At the DFT (r2SCAN) level, Nd4O4Se3 in Amm2 shows a V/N of 20.1 Å3/atom. In the lab, it shows a volume of 19.66 Å³/atom (293 K, diffraction).

At the VASP (PBE, half hole) level, the Si dimer terminated by Cl on the left atom and Br on the right shows a 2p core-level shift (CLS) of the right-hand silicon atom of 0.67 eV.

According to DFT (r2SCAN), ThNdP3Se in P2/m has an E_form of -1.48 eV per atom.

According to VASP (PBEsol), BP, doped with 10^18.5 cm⁻³ Be, grown at 1100 °C with anion share 1 has a log₁₀ of the hole density in cm⁻³ of 18.28, an acceptor energy level of 0.0710 eV, a log₁₀ solid solubility (cm⁻³) of 18.76 and a solute supersaturation Δμ of -0.0855 eV.

At the DFT (r2SCAN) level, HgPt2Pd4Mg5 (110) in P4mm shows a surface energy per unit area of 1.27 J/m².

According to hybrid DFT (HSE06), BaCsBr3 in Pnma has a calculated band-gap energy of 5.88 eV.

At the DFT (r2SCAN) level, Sc2Ra2O5 in I4/mmm (treated as non-magnetic) shows an E_form of -3.30 eV per atom.

According to hybrid DFT (HSE06), Cd3MgTe4 in P-43m has a calculated band-gap energy of 2.01 eV.

According to DFT (r2SCAN), Zn25CaS26 in R3 has an E_form of -1.01 eV per atom.

According to DFT (r2SCAN), Bi3LuO6 in R-3 has a D_calc of 8.83 g/cm3, a signed distance to the hull of all other phases (positive above) of 67 meV/atom and a cohesive energy E_c of 4.68 eV per atom.

At the VASP (PBE+U) level, beryllium in Al10Ga20In6N36 shows a trap level above the valence band edge of 0.6237 eV, a base-10 logarithm of the hole capture coefficient of -4.51 cm³/s, a T_peak (DLTS) of 246 K and a PL energy of 1.41 eV.

According to DFT (r2SCAN), interstitial H in Tm5Pd2Bi in I4/mcm (remark: 4f moments left out) has an E_bind (single H interstitial) of 1.10 eV, a lattice volume expansion due to a single hydrogen interstitial of 2.5 Å³ and a ΔM_tot of the cell on adding one H atom of 0.00 Bohr magnetons.

According to DFT (r2SCAN), Bi2NiHo in P4/nmm has a D_calc of 11.23 g/cm3, a signed distance to the hull of all other phases (positive above) of 92 meV/atom and a DOS at the Fermi level of 0.55 per eV per atom.

At the DFT (PBE) level, PtK (100) in Cmcm shows a work function Φ of 2.97 eV.

According to DFT (r2SCAN), Tb3AlC in Pm-3m has an E_form of -0.51 eV per atom.

At the DFT (r2SCAN) level, the H–Ge4–H film carrying 4.5×10¹² extra electrons per square centimeter shows a ΔE_g (Stark) of -35 meV, a gate voltage of 1.23 V and a capacitance equivalent thickness of 2.24 nm.

According to DD-r2SCANH with spin-orbit coupling, H3OBr in R3m has a calculated band-gap energy of 7.57 eV.

According to r2SCAN+rVV10, Cs2HfI6 in P-3m1 has a D_calc of 5.18 g/cm3, a signed distance to the hull of all other phases (positive above) of 21 meV/atom and a cohesive energy E_c of 3.31 eV per atom.

According to hybrid DFT (HSE06), RbLaMo2O8 in I-4 has a calculated smallest direct gap of 4.98 eV.

According to PBE perturbation theory for the electronic part and Born charges, with r2SCAN-D4 force constants, CHA-SiO2 (3 CF2 bridges) has an ε_s of 3.10.

According to our DFT code (PBEsol), Ge: germanium with 2 C added and 3 Ge removed, structure e48753 has an energy difference ΔE with respect to the starting configuration of -0.03 eV.

At the r2SCAN+rVV10 level, beta-AuSe in C2/m shows a D_calc of 9.78 g/cm3, a signed distance to the hull of all other phases (positive above) of -55 meV/atom, a cohesive energy E_c of 3.35 eV per atom and a DOS at the Fermi level of 0.04 per eV per atom.

According to hybrid DFT (HSE06), threefold vacancy beside Ta and La in HfO2 at Δμ(O) = −2.5 eV (remark: Fermi level 2 eV below the conduction edge) has a formation energy (E_form) of 4.08 eV.

According to HSE (33% exact exchange) defect and phase energies in mass action, ZnTe (dopant: P, doping density: 10^17.9/cm³, growth: 750 °C at anion share 0.55) has a solute supersaturation Δμ of -0.284 eV.

At the DFT (r2SCAN) level, Hf2NbN3 in P-3m1 shows an E_form of -1.64 eV per atom.

According to DFT (r2SCAN), CoZrP in Pnma has a net magnetic moment μ of 0.00 Bohr magnetons per atom.

At the DFT (r2SCAN) level, K2NiF4-type HfSr2O4 (100) shows a surface energy per unit area of 1.04 J/m².

At the r2SCAN hyperfine tensors level, the NV⁻ center in 3C-SiC with 2.7% ¹³C and 2% ²⁹Si under (+2, +2, +2)% strain shows a nuclear memories per centre of 0.666.

At the r2SCAN+U level, CeGeO4 in I41/a shows a V/N of 12.1 Å3/atom.

According to r2SCAN+rVV10, Al2Li2TeO7 in R32 has a D_calc of 3.37 g/cm3, a signed distance to the hull of all other phases (positive above) of 288 meV/atom and a cohesive energy E_c of 4.92 eV per atom.

At the DD-r2SCANH with spin-orbit coupling level, Ca3SrO4 in C2/m shows a calculated band-gap energy of 6.50 eV.

At the hybrid DFT (HSE06) level, Al5AgS8 in P4332 shows a calculated band-gap energy of 2.16 eV.